Calculated properties

[DFT-HSE06] tetragonal SrAl2Te4 (I422): computed E_g^dir = 2.328 eV
[DFT (LDA)] hexagonal TiCu2 (P6/mmm), cell parameters taken from TiAg2: DOS near E_F (about ±0.2 eV) = 0.939 states/eV per atom, average Fermi velocity = 3.398 10⁵ m/s
[r²SCAN+D3(BJ)-ATM] high-pressure delta-vanadia, ε_biax = +1.5% in the (010) plane: mean atomic volume = 10.3 Å³/atom [measured: unstrained V2O5 (Pmmn): volume 12.80 Å³/atom (292 K, diffraction)]
[DFT-PBEsol] tetragonal ordered Cd0.5Hg0.5Se (P-4m2): highest Γ-point phonon frequency of the simulation cell = 182.8 cm⁻¹, alloy formation enthalpy from the F-43m parent compounds CdSe and HgSe = 4.418 meV per atom